Simulation summary

Within DFT (PBEsol), ZrGe2Si3N8 [Pm] is found to have a total (electronic + ionic) dielectric constant of 10.6.
Within PBE+D3(BJ), SnPtS4 [P2/m] (remark: doubtful) is found to have a total (electronic + ionic) dielectric constant of 17.1.
Within DFT (PBE), BaScAlB2O7 [R3] is found to have a total (electronic + ionic) dielectric constant of 6.6.
ZnSnO3 [C2/m] was studied in DFT (PBE) (remark: doubtful), where its total (electronic + ionic) dielectric constant equals 14.4.
Within DFT (PBEsol), wurtzite GeC [P63mc] is found to have a total (electronic + ionic) dielectric constant of 11.0.
Mg3Zn2CdTe6 [Cm] was studied in DFT (PBEsol), where its total (electronic + ionic) dielectric constant equals 9.8.
Within DFT (PBE), PbAs2O6 [P-31m] is found to have a total (electronic + ionic) dielectric constant of 19.4.
ordered Sn0.5Ge0.5O2 [F222] was studied in DFT (PBEsol) (remark: doubtful), where its total (electronic + ionic) dielectric constant equals 13.8.
GaAl2B5N8 [Pm] was studied in DFT (PBEsol), where its total (electronic + ionic) dielectric constant equals 9.4.
Within DFT (PBEsol), ordered Mg0.5Cd0.5Se0.25Te0.75 [Cm] (remark: doubtful) is found to have a total (electronic + ionic) dielectric constant of 9.4.
Within DFT (PBEsol), ordered Mg0.25Cd0.25Zn0.5O [Pm] (remark: doubtful) is found to have a total (electronic + ionic) dielectric constant of 9.8.
Within DFT (PBEsol), AlVC2 [P6_3mc] (remark: doubtful) is found to have a total (electronic + ionic) dielectric constant of 30.7.
Within DFT (PBEsol), Al6SbP2As3 [P31m] is found to have a total (electronic + ionic) dielectric constant of 11.8.
Within DFT (PBEsol), rutile HfO2 is found to have a total (electronic + ionic) dielectric constant of 26.1. As measured, HfO2 (phase not stated) has a static permittivity of 25 (gate dielectric).
Within DFT (r2SCAN), RbO3I [R3m] is found to have a total (electronic + ionic) dielectric constant of 7.5.
Within DFT (PBEsol), Li2GeO3 [Cmc2_1] is found to have a total (electronic + ionic) dielectric constant of 6.8. Experiment gives it a static permittivity of 6.36 (powder, Hakki-Coleman microwave resonator).
rock-salt ZnO was studied in DFT (PBE), where its total (electronic + ionic) dielectric constant equals 30.2. Experiment gives ZnO (P63mc) a static permittivity of 8.2 (infrared value, clamped).
Within DFT (PBE), ordered ZnSi0.75Ge0.25N2 [P1] is found to have a total (electronic + ionic) dielectric constant of 10.0.
Zn4HfSnO8 [F-43m] was studied in DFT (PBEsol) (remark: doubtful), where its total (electronic + ionic) dielectric constant equals 13.3.
ordered Hf0.5Ti0.5O2 [I4_1md] was studied in DFT (PBEsol), where its total (electronic + ionic) dielectric constant equals 141.4. In the lab, Hf0.5Ti0.5O2 (phase not stated) shows a static permittivity of 34.6 (ceramic, furnace-cooled (low) form).
otavite (CdCO3) [R-3c] was studied in DFT (PBEsol), where its total (electronic + ionic) dielectric constant equals 10.1.
Mg3Zn3Te2Se4 [Cm] was studied in DFT (PBEsol), where its total (electronic + ionic) dielectric constant equals 9.3.
Na3SbO4 [P2/c] was studied in DFT (PBE), where its total (electronic + ionic) dielectric constant equals 12.0.
ordered Hf0.5Zr0.25Ti0.25O2 [I-42m] was studied in DFT (PBE), where its total (electronic + ionic) dielectric constant equals 52.7.
Within DFT (PBEsol), ordered In0.5Ga0.5ScO3 [Cm] is found to have a total (electronic + ionic) dielectric constant of 16.1.
Within DFT (PBEsol), rhombohedral LaAlO3 is found to have a total (electronic + ionic) dielectric constant of 26.6. Experimentally, it has a static permittivity of 24 (single crystal, 300 K, at 10 GHz).
ZnSiN2 [P3m1] was studied in DFT (PBE) (remark: doubtful), where its total (electronic + ionic) dielectric constant equals 11.0.
Within DFT (r2SCAN), ordered Cs0.25Rb0.75H [Pm-3m] is found to have a total (electronic + ionic) dielectric constant of 8.6.
Within PBE+D3(BJ), SnPtS3Se [Pm] (remark: doubtful) is found to have a total (electronic + ionic) dielectric constant of 18.9.
Within DFT (PBE), Na2Te [I4/mmm] is found to have a total (electronic + ionic) dielectric constant of 8.0.
In2B3N5 [Imm2] was studied in DFT (PBEsol), where its total (electronic + ionic) dielectric constant equals 14.0.
Within DFT-LDA, InAl2P2As [P3m1] is found to have a total (electronic + ionic) dielectric constant of 11.8.